When CaB2O4 (Pbcn) is measured, the volume is 10.98 Å³/atom (diffraction). CaB2O4 (Pbcn, #60) was studied in r2SCAN+rVV10, where its average volume per atom equals 11 Å^3/atom.

The (010) surface of Mn3BaO6 (C2/m, #12) was studied in DFT (r2SCAN), where its surface energy equals 0.7 J/m².